Simulation summary

SevenNet-l3i5 (machine-learned potential) predicts that LaBiAl2O6 (I-42m) has a softest optical mode frequency at q = 0 (negative if unstable) of -122.8 1/cm.
PET-OMat-S (machine-learned potential) predicts that Al2CNTi4 (#164) (+2.25% biaxial strain in the (0001) plane) has an E_strained − E_unstrained of 12.75 meV atom⁻¹ and a direction-averaged in-plane stress σip (positive for tension) of 6.477 GPa.
GGA-PBE predicts that Au has a B0 of 140 GPa. In experiments on it, the bulk modulus is 166 GPa (fcc).
PBE+D3(BJ) predicts that HfS4V (#12) (spins ferromagnetic) has an average volume per atom of 19 Å3/atom.
vdW-DF gives HfO6Pb2Ti (#25) a theoretical E_gap of 2.5 eV.
MACE-MPA-0 (machine-learned potential) gives Ni3RuSi4 (#6) a softest optical mode frequency at q = 0 (negative if unstable) of 128.3 1/cm.
PET-OMat-S (machine-learned potential) gives MoSi6W2 (#21) (-3.6% biaxial strain in the (010) plane) (remark: without LO-TO splitting) a highest phonon wavenumber at q = 0 (without LO–TO splitting) of 471 1/cm.
GGA-PBE gives a two-dimensional crystal of PtSe2 (on the lattice of PtS2) a theoretical E_gap of 1.0 eV.
GGA-PBEsol predicts that N3Sc2Y (#71) (-0.5% uniaxial strain along [100]) has a maximum first-shell bond length around scandium of 2.316 angstrom and an average transverse strain of 0.097 %.
PBE0@PBE gives BaO6PbZr2 (#38) a theoretical smallest direct gap of 5.849 eV.
MACE-MPA-0 (machine-learned potential) gives HfZr3O8 (P-4m2) (-0.8% uniaxial strain along [001]) an average volume per atom of 12 Å3/atom.
GGA-PBE gives a two-dimensional crystal of PtSe3TeZr (remark: doubtful) a workfunction of 4.5 eV.
PET-OMAD-S (machine-learned potential) predicts that IIn (#216) has a ΔE (vs. Cmcm phase) of 208.8 meV atom⁻¹.
GGA-PBEsol gives BiGe2SbSe5 (#156) (remark: doubtful: it includes the strain energy of another functional's geometry) a heat of formation of -0.3 eV/atom.
r²SCAN gives Cd5MgS6 (#157) (+3% uniaxial strain along [0001]) an average volume per atom of 25 Å3/atom.
r²SCAN predicts that H6Na3O7P (#146) (remark: doubtful: it includes the strain energy of another functional's geometry) has a heat of formation of -1.7 eV/atom.
PET-OMat-S+D3(BJ) (machine-learned potential) predicts that CdCl2 (R-3m) (-0.75% uniaxial strain along [1-100]) has a softest optical mode frequency at q = 0 (negative if unstable) of 123.3 1/cm.
SevenNet-l3i5 (machine-learned potential) predicts that As2BGa (#160) has a softest optical mode frequency at q = 0 (negative if unstable) of 79.53 1/cm.
GGA-PBE predicts that kieserite-type H2NiO5Se has a heat of formation of -0.8 eV/atom.
GGA-PBEsol gives 4H-SeZn (#186) (+3.6% biaxial strain in the (0001) plane, other dimensions held) (remark: without LO-TO splitting) a highest phonon wavenumber at q = 0 (without LO–TO splitting) of 222 1/cm. As measured, unstrained SeZn (zinc blende, F-43m) has a highest zone-centre phonon of 205 cm⁻¹ (powder, 300 K, Raman scattering).
GGA-PBEsol gives NbO3Pb (#221) a density of electronic states g(E) within roughly 0.2 eV on either side of the Fermi level of 0.393 states/eV per atom.
GLLB-SC predicts that S2TlY (#166) has a directionally averaged hole effective mass (harmonic mean) of 0.384 m_0.
PBE0 predicts that CaO3Ti (#99) (on the lattice of PbTiO3) has a theoretical E_gap of 4.7 eV. In experiments on unstrained CaO3Ti (Pnma), the band gap is 3.5 eV (powder).
GGA-PBE gives nitratine (NaNO3) (R-3c) (+1.5% biaxial strain in the (11-20) plane) an average volume per atom of 13 Å3/atom. When unstrained NaNO3 (R-3c) is measured, the volume is 12.48 Å³/atom (293 K, diffraction).
SevenNet-l3i5 (machine-learned potential) predicts that CoO2Sn (#47) (remark: doubtful) has a highest Γ-point phonon frequency of the simulation cell of 295.0 1/cm.
r²SCAN predicts that RuNiGe2 (Pmn21) (at 15 GPa) has a maximum first-shell bond length around nickel of 2.519 angstrom and a volume change of -6.966 %.
LDA gives CN2NbTa2 (#6) (on the lattice of Ta2VCN2) a density of electronic states g(E) within roughly 0.2 eV on either side of the Fermi level of 0.223 states/eV per atom.
LDA gives gamma-GaSe (+1.2% biaxial strain in the (0001) plane) an electron band mass of 0.08 m_0. Experimentally, unstrained GaSe (phase not stated) has an electron mass of 0.17 m_e (in the basal plane, direct-gap conduction band minimum).
GGA-PBE gives NiCuAl2 (Imm2) (+0.5% uniaxial strain along [001]) a density of electronic states g(E) within roughly 0.2 eV on either side of the Fermi level of 0.382 states/eV per atom and an average vF of 6.645 10⁵ m/s.
GGA-PBEsol predicts that AlB4GaN6 (#6) (-3% biaxial strain in the (001) plane, other dimensions held) has an E_strained − E_unstrained of 31.80 meV atom⁻¹ and a direction-averaged in-plane stress σip (positive for tension) of -23.78 GPa.
GGA-PBEsol gives AlGaN3Sc (#107) (-3% biaxial strain in the (001) plane) (remark: doubtful) an electron band mass of 0.18 m_0.
optB88-vdW predicts that GeIn2SnTe5 (#160) has a heat of formation of -0.2 eV/atom.